Calculated properties

With GGA-PBEsol, we obtain for cubic gallium(III) arsenide ((001) biaxial strain, ε = -3%) an aggregate compressional wave velocity VP of 5.039 km/s, a transverse wave speed cT in a polycrystalline solid of 2.815 km/s and a Debye temperature derived from elastic moduli of 333.3 K. As measured, unstrained GaAs (F-43m) has a transverse speed of sound of 3.35 km/s (single crystal, 300 K, piezoelectrically active shear mode) and a Debye temperature of 344 K (0 K). As measured, unstrained GaAs (cubic, F-43m) has a longitudinal speed of sound of 5.2 km/s.
Calculations on Al4As3P (P-43m) with PET-OMat-S (machine-learned potential) yield an aggregate compressional wave velocity VP of 6.166 km/s, a transverse wave speed cT in a polycrystalline solid of 3.529 km/s and a Debye temperature derived from elastic moduli of 411.4 K.
Calculations on ZnSiN2 (zinc silicon nitride) (R-3m) ((11-20) biaxial strain, ε = -2%) with GGA-PBEsol yield an aggregate compressional wave velocity VP of 8.970 km/s, a transverse wave speed cT in a polycrystalline solid of 4.973 km/s and a Debye temperature derived from elastic moduli of 815.5 K.
Calculations on antifluorite disodium sulfide with GGA-PBEsol yield an aggregate compressional wave velocity VP of 5.397 km/s, a transverse wave speed cT in a polycrystalline solid of 3.144 km/s and a Debye temperature derived from elastic moduli of 365.8 K.
With PET-OMAD-S (machine-learned potential), we obtain for PtGa (P213) an aggregate compressional wave velocity VP of 4.112 km/s, a transverse wave speed cT in a polycrystalline solid of 1.896 km/s and a Debye temperature derived from elastic moduli of 259.6 K.
Calculations on zinc-blende mercuric sulfide with GGA-PBEsol yield an aggregate compressional wave velocity VP of 3.279 km/s, a transverse wave speed cT in a polycrystalline solid of 1.449 km/s and a Debye temperature derived from elastic moduli of 165.3 K. Experiment gives HgS (cinnabar, P3121) a longitudinal speed of sound of 2.4 km/s and a transverse speed of sound of 1.27 km/s. Experiment gives HgS (phase not stated) a Debye temperature of 152 K (calorimetric, extrapolated to 0 K).
Calculations on NaAu2 (Fd-3m) with PET-OMAD-S (machine-learned potential) yield an aggregate compressional wave velocity VP of 3.237 km/s, a transverse wave speed cT in a polycrystalline solid of 1.593 km/s and a Debye temperature derived from elastic moduli of 197.0 K.
Calculations on Cd2SSe (P-4m2) ((001) biaxial strain, ε = -2.4%) with GGA-PBEsol yield an aggregate compressional wave velocity VP of 3.879 km/s, a transverse wave speed cT in a polycrystalline solid of 1.696 km/s and a Debye temperature derived from elastic moduli of 192.3 K.
With GGA-PBEsol, we obtain for B3 aluminium arsenide (uniaxial [001] strain of +4.5%) an aggregate compressional wave velocity VP of 5.713 km/s, a transverse wave speed cT in a polycrystalline solid of 3.262 km/s and a Debye temperature derived from elastic moduli of 378.0 K. In the lab, unstrained AlAs (F-43m) shows a longitudinal speed of sound of 5.7 km/s (approximate, derived from GaAs/AlAs superlattice line frequencies with elastic model, along growth axis, Raman folded acoustic phonons). In the lab, unstrained AlAs (sphalerite, F-43m) shows a Debye temperature of 400 K.
With GGA-PBE, we obtain for antifluorite lithium sulphide (Fm-3m) an aggregate compressional wave velocity VP of 7.182 km/s, a transverse wave speed cT in a polycrystalline solid of 4.487 km/s and a Debye temperature derived from elastic moduli of 590.5 K.
Calculations on B2 rhodium aluminide (Pm-3m) with PET-OMAD-S (machine-learned potential) yield an aggregate compressional wave velocity VP of 6.257 km/s, a transverse wave speed cT in a polycrystalline solid of 3.469 km/s and a Debye temperature derived from elastic moduli of 488.1 K.
Calculations on NaCl-type sodium iodide (pressure: 0.5 GPa) with PET-OMAD-S (machine-learned potential) yield an aggregate compressional wave velocity VP of 2.838 km/s, a transverse wave speed cT in a polycrystalline solid of 1.568 km/s and a Debye temperature derived from elastic moduli of 163.9 K. Experimentally, NaI (NaCl structure, Fm-3m) at ambient pressure has a longitudinal speed of sound of 2.731 km/s (polycrystal, derived from elastic constants and density, VRH average), a transverse speed of sound of 1.518 km/s (polycrystal, derived from elastic constants and density, VRH average) and a Debye temperature of 167.5 K (0 K, from elastic constants, low-temperature limit).
Calculations on GeSiC2 (P-4m2) (uniaxial [001] strain of -1%) with GGA-PBEsol yield an aggregate compressional wave velocity VP of 9.589 km/s, a transverse wave speed cT in a polycrystalline solid of 5.979 km/s and a Debye temperature derived from elastic moduli of 881.2 K.
With PET-OMAD-S (machine-learned potential), we obtain for OsSe2 (osmium diselenide) (Pa-3) an aggregate compressional wave velocity VP of 5.126 km/s, a transverse wave speed cT in a polycrystalline solid of 2.982 km/s and a Debye temperature derived from elastic moduli of 380.0 K.
With GGA-PBEsol, we obtain for cubic gallium(III) phosphide ((001) biaxial strain, ε = +0.5%) an aggregate compressional wave velocity VP of 6.091 km/s, a transverse wave speed cT in a polycrystalline solid of 3.572 km/s and a Debye temperature derived from elastic moduli of 432.9 K. In the lab, unstrained GaP (F-43m) shows a longitudinal speed of sound of 6.32 km/s (298 K) and a transverse speed of sound of 3.75 km/s. In the lab, unstrained GaP (zincblende, F-43m) shows a Debye temperature of 468 K.
With GGA-PBEsol, we obtain for epsilon-iron monosilicide (pressure: 12 GPa) an aggregate compressional wave velocity VP of 8.809 km/s, a transverse wave speed cT in a polycrystalline solid of 5.069 km/s and a Debye temperature derived from elastic moduli of 772.3 K. In experiments on FeSi (P213) at ambient pressure, the Debye temperature is 690 K (from elastic constants, ultrasonic elastic constants).